compound	symmetry	case	functional	remark	result	experimental value
ZrNb₆Au	No. 38	constrained to the TaNb₆Au lattice	r2SCAN	-	density of states within about 0.2 eV of the Fermi energy 0.823 states/eV per atom	-
ScInGaAlAs₄	No. 6	P = 0.5 GPa	PBEsol	-	hole effective mass m_h* harmonically averaged over directions 0.135 m0	-
SrRu₂SiP	No. 107	-	PET-OMat-S (machine-learned potential)	without LO-TO splitting	highest phonon wavenumber at q = 0 (without LO–TO splitting) 378 1/cm	-
Sc₂Sn	No. 129	-	HSE03	-	calculated E_g 0.00 eV	-
CuAu-type copper indium selenide	-	-	r2SCAN	-	cell volume per atom 24.6 A^3/atom	CuInSe2 (I-42d): volume = 24.26 Å³/atom (diffraction)
NbGe₂O₆	No. 162	-	MACE-MPA-0 (machine-learned potential)	-	cell volume per atom 10.7 A^3/atom	-
CGa₄Cl₆O	No. 160	-	HSE06	-	calculated lowest direct bandgap 3.666 eV	-
Pt₆ZnSb	No. 123	biaxially strained by -2.4% in the (001) plane	r2SCAN	-	density of states within about 0.2 eV of the Fermi energy 0.498 states/eV per atom; strain energy per atom 16.50 meV per atom; average in-plane normal stress (+ tensile, − compressive) -7.526 GPa	-